DFT results

Sr4Te3O in Pm-3m, cubic
functional: rSCAN
remark: doubtful: it includes the strain energy of another functional's geometry
heat of formation: -1.9 eV per atom

HfNiGe in F-43m, cubic
functional: DFT-PBEsol
remark: doubtful
direction-averaged optical dielectric constant: 19.66
κl,avg (300 K): 19.32 W/(m·K)
average κL at 300 K (isotopically pure): 20.12 W/(m·K)
long-wavelength refractive index n∞ averaged over polarisation directions: 4.434

tetragonal SrC2 in I4/mmm, tetragonal, +2% uniaxial strain along [110]
functional: DFT (r2SCAN)
strain energy per atom: 2.053 meV atom⁻¹
axial stress under uniaxial loading (tensile positive): 1.721 GPa

rock-salt CaSe in Fm-3m, at 1 GPa
functional: PET-OMAD-S (machine-learned potential)
K0: 52 GPa
measured: CaSe (Fm-3m) at ambient pressure: bulk modulus = 51 GPa

ordered Mg2Si0.75Ge0.25 in Pm-3m, cubic
functional: hybrid DFT (HSE06)
remark: doubtful: it includes the strain energy of another functional's geometry
formation energy referenced to the Fm-3m phases of Mg2Si and Mg2Ge: 0.050 meV atom⁻¹

NaAu2 in P6/mmm, hexagonal
functional: PBE+D3
calculated bandgap: 0.0 eV

Pt in Fm-3m, +3.6% shear strain between [110] and [001]
functional: PET-OMat-S (machine-learned potential)
strain energy per atom: 4.838 meV atom⁻¹
shear stress τ: 2.645 GPa

LiF in Fm-3m, +1% uniaxial strain along [001]
functional: DFT-PBE
strain energy per atom: 0.237 meV atom⁻¹
axial stress under uniaxial loading (tensile positive): 0.884 GPa

body-centered cubic Nb, -3% uniaxial strain along [110]
functional: DFT (LDA)
near-Fermi-level density of states (DOS, window half-width ≈ 0.2 eV): 1.499 states/eV per atom
average Fermi velocity: 5.601 10⁵ m/s

L12 LaSn3 in Pm-3m, cubic
functional: DFT-PBE
mean atomic volume: 28 Å3/atom
measured: volume = 27.34 Å³/atom (diffraction)

Pd in Fm-3m
functional: DFT (r2SCAN)
electrical resistivity at 300 K: 10 uOhm cm
measured: resistivity = 10.2 μΩ cm (fcc, 298 K)

rock-salt LiBr in Fm-3m, cubic
functional: hybrid DFT (HSE06)
calculated bandgap: 6.3 eV
measured: band gap = 7.6 eV (NaCl structure)

LaRhSi3 in I4mm
functional: DFT-PBEsol
lattice parameter a: 4.239 Å
unit cell dimension c: 9.790 Å
mass per unit volume: 6.154 g cm⁻³
avg. NN distance rNN: 2.519 Å
measured: a = 4.269, c = 9.836 Å (BaNiSn3-type tetragonal, 300 K, powder X-ray diffraction)

galena (PbS) in Fm-3m, cubic
functional: DFT (r2SCAN)
mean atomic volume: 27 Å3/atom
measured: volume = 26.06 Å³/atom (250 K, diffraction)

C in R-3m, rhombohedral, -3% biaxial strain in the (0001) plane
functional: rev-vdW-DF2
mean atomic volume: 8 Å3/atom
measured: unstrained C (Fd-3m): volume = 5.67 Å³/atom (323 K, diffraction)

MgGeO2 in R-3m, rhombohedral
functional: DFT-PBEsol
C13: 97.12 GPa
C33: 278.8 GPa
C44: 54.62 GPa
Poisson's ratio (Hill): 0.300
longitudinal sound velocity vl (polycrystalline): 6.842 km s⁻¹
polycrystalline transverse sound velocity: 3.660 km s⁻¹

CaSiO3 in R-3c, rhombohedral
functional: HSE06@PBE
calculated direct band gap: 5.575 eV

wurtzite AlN in P63mc, hexagonal, +3% uniaxial strain along [1-100]
functional: DFT (LDA)
electron band mass: 0.30 m₀

antifluorite Li2Se in Fm-3m, cubic, at 2 GPa
functional: WC
calculated bandgap: 2.8 eV

beta-LiAg in Pm-3m, cubic
functional: PBE+SOC
calculated bandgap: 0.0 eV

Al3P2As in I-4m2
functional: DFT-PBEsol
static εr: 11

gamma-LiBO2
functional: PET-OMAD-S (machine-learned potential)
mean atomic volume: 7 Å3/atom
measured: LiBO2 (P21/c): volume = 9.26 Å³/atom (diffraction)

TaAgCuAl in P4mm, tetragonal
functional: DFT (r2SCAN)
near-Fermi-level density of states (DOS, window half-width ≈ 0.2 eV): 0.285 states/eV per atom
average Fermi velocity: 6.685 10⁵ m/s

zinc-blende ZnO, +4.5% biaxial strain in the (111) plane, other dimensions held
functional: HSE06@PBE
calculated direct band gap: 2.149 eV
measured: unstrained ZnO (zinc blende, F-43m): band gap = 3.27 eV